Cd(HF)F2·H2O (space group Cmc21)
functional: HSE06+D3
calculated energy gap: 5.8 eV

Pt3Au (space group P4/mmm)
functional: r2SCAN meta-GGA
calculated energy gap: 0.0 eV

Ru4Zr5Si (space group #123)
functional: r2SCAN meta-GGA
calculated energy gap: 0.0 eV

Ta2TiC3 (space group #164)
functional: r2SCAN meta-GGA
calculated energy gap: 0.0 eV

Li3NbO4 (space group I-43m)
functional: HSE06 hybrid DFT
calculated energy gap: 5.5 eV

Be3N2 (space group Ia-3)
functional: HSE06 hybrid DFT
calculated energy gap: 4.6 eV
experimental value: Be3N2 (Ia-3): band gap = 3.8 eV (film, ellipsometry)

HfSc7Gd7BaO16 (space group #8)
functional: HSE06 hybrid DFT
calculated energy gap: 0.6 eV

Be2Si2C3 (space group #115)
functional: DD-r2SCANH
calculated energy gap: 1.4 eV